First-principles data

At the LDA level, monoclinic NaLiTaNbO6 (C2, No. 5) shows a computed largest energy gap near the Fermi level of 3.844 eV and a computed HOMO-LUMO energy gap ΔE_HL of 3.844 eV.
At the GGA-PBE level, the (100) surface of PtNiGe (Pmmn) (4.2 Å film) (remark: doubtful: it includes the strain energy of another functional's geometry) shows a surface formation energy of 1.21 J/m².
According to vdW-DF2, a sheet of GeBiSbSe4 (remark: doubtful) has a valence band maximum below the vacuum level of 5.02 eV.
At the GGA-PBE level, an O substitutional on N (ON) (next to 6 Hf) in monoclinic Hf3Zr2N5 (C2/m, No. 12) (on 1 of 15 sublattice sites) shows a unit-cell parameter a of 5.601 Å, a unit-cell edge length b of 3.230 Å, a c of 13.34 Å, a ⟨d⟩ from the doped site to its 6 NNs of 2.372 Å and a change in average atomic volume of 0.296 %.
At the LDA level, rhombohedral PbHgSTe (R3m, No. 160) shows a computed HOMO-LUMO energy gap ΔE_HL of 0.000 eV.
At the PW91 level, In substituting for Mn in MnCl2 (Ccce) (1 in 8) shows a computed largest energy gap near the Fermi level of 0.990 eV and a computed HOMO-LUMO energy gap ΔE_HL of 0.000 eV.
At the GGA-PBE level, monoclinic Na3HF2 (C2/m, No. 12) shows a V/N of 13.3 Å^3/atom.
According to LDA, a Cl substitutional on S (ClS) in CdI2-type hafnium(IV) sulfide (-3% (0001) epitaxial strain, dopant fraction 1/18) (remark: doubtful: it includes the strain energy of another functional's geometry) has a substitution energy of -0.49 eV.
At the PBEsol+U level, a neutral O interstitial in NbMoAl6 (P4/mmm) (32-atom cell) (remark: doubtful) shows a DOS within ~0.4 eV of E_F of 0.341 states/eV per atom.
According to r2SCAN+rVV10, an isolated sheet of alpha-germanium(II) selenide (2 layers thick) (remark: doubtful) has a cleavage energy of 0.48 J/m².
According to GGA-PBE, rhombohedral AuInSe2 (11-20) (R3m, No. 160) (4.3 Å slab) has a valence band maximum below the vacuum level of 5.47 eV.
At the PBE+D3(BJ) level, an isolated sheet of rhombohedral indium(II) telluride (R3m, No. 160) (3 layers thick) shows a computed minimum vertical band gap of 0.770 eV. In experiments on InTe (P63/mmc), the band gap is 1.8 eV (film, 2 layers, scanning tunnelling spectroscopy).
According to PBE0, a S substitutional on Se (SSe) in tetragonal magnesium scandium selenide (I4_1/amd, No. 141) (on 1 of 16 sublattice sites) has a computed largest energy gap near the Fermi level of 2.760 eV and a computed HOMO-LUMO energy gap ΔE_HL of 2.760 eV. Experimentally, MgSc2Se4 (Fd-3m) has an optical gap of 2.3 eV (a weak edge, below a stronger one near 2.8 eV, at 295 K, from a Tauc plot of absorption, on a powder).
According to MACE-MPA-0 (machine-learned potential), an Al substitutional on Ti (AlTi) in hexagonal Ti3Si3N8 (P-6, No. 174) (on 1 of 6 sublattice sites) has a substitution energy of 0.47 eV.
According to LDA, orthorhombic TiTaAl4 (010) (Amm2, No. 38) (5.9 Å slab) has a computed band gap of 0.00 eV.
At the rVV10 level, ZnGeO3 (C2/m) (remark: doubtful: it includes the strain energy of another functional's geometry) shows an enthalpy of formation of -1.64 eV/atom.
At the GGA-PBEsol level, a neutral C vacancy (site 1 of 5) in Al4HfZrC5 (R3m) (33-atom cell) shows a DOS within ~0.4 eV of E_F of 0.147 states/eV per atom.
According to GGA-PBEsol, AlGa2As3 (Cm) has a V/N of 22.7 Å^3/atom.
At the LDA level, tetragonal TiNiCu (110) (I4mm, No. 107) (4.3 Å slab) shows a surface formation energy of 2.08 J/m².
At the GGA-PBEsol level, Nb2CN (R-3m) shows a unit-cell parameter a of 3.128 Å, a c of 15.33 Å, a density of 8.124 g/cm^3, a mean nearest-neighbor separation of 2.187 Å and a smallest interatomic separation of 2.162 Å.
At the r²SCAN level, cotunnite-type calcium dihydride (010) (Pnma, No. 62) (5.3 Å slab) shows an electron affinity (EA) of 0.85 eV.
According to PBE+D3, the (0001) surface of lonsdaleite (C) (P63/mmc) (12.5 Å film, hydrogen-capped) has a valence band maximum below the vacuum level of 3.07 eV.
At the GGA-PBEsol level, tetragonal Sr2TiSnO6 (100) (I4/m, No. 87) (5.6 Å slab) shows a valence band maximum below the vacuum level of 5.50 eV.
At the GGA-PBEsol level, SnGeSi (C2/m) shows a DOS within ~0.2 eV of E_F of 0.087 states/eV per atom.
At the MACE-MPA-0 (machine-learned potential) level, cubic Nb3Sb (Pm-3n, No. 223) shows an enthalpy of formation of -0.31 eV/atom.
According to GGA-PBEsol, orthorhombic tantalum digermanide (001) (Fddd, No. 70) (6.7 Å slab) has a mean nearest-neighbor separation of 2.661 Å, a separation of the film's two opposite outermost atomic planes of 4.785 Å and a smallest interatomic separation of 2.568 Å.
At the GGA-PBE level, a neutral S monovacancy (VS) (site 3 of 4) in monoclinic Hf3ZrS8 (C2/m, No. 12) (24-atom supercell) (remark: doubtful: the moment doesn't fit the electron count, so bands are partly filled on this k-mesh) shows a total magnetization of the cell of 1.459 Bohr magnetons and a largest single-site spin moment (m_max) of 0.463 Bohr magnetons.
At the PET-MAD-S 1.6+D3(BJ) (machine-learned potential) level, a Ge substitutional on As (GeAs) (site 1 of 3) in monoclinic Ga2PAs (Pm, No. 6) (on 1 of 6 sublattice sites) shows a substitution energy of 1.34 eV.
According to r²SCAN, an isolated sheet of Cd2FeCoBr8 (remark: doubtful: the cell isn't fully relaxed) has a largest single-site spin moment (m_max) of 3.739 Bohr magnetons.
At the HSE level, a slab cut parallel to the (100) plane of MgZn2Te3 (around 11 Å thick, {110} surface in the parent cubic setting, substitutional Se on the outermost Te sites) shows a computed band gap of 2.48 eV.
At the GGA-PBEsol level, tetragonal W2Ni (101) (I4/mmm, No. 139) (8.9 Å slab) shows a surface formation energy of 3.28 J/m².
According to HSE, aluminium antimonide (110) (19.6 Å slab) has a valence band maximum below the vacuum level of 5.26 eV. In the lab, it shows an ionisation energy of 5.15 eV (single crystal, (110) face, photoelectric threshold).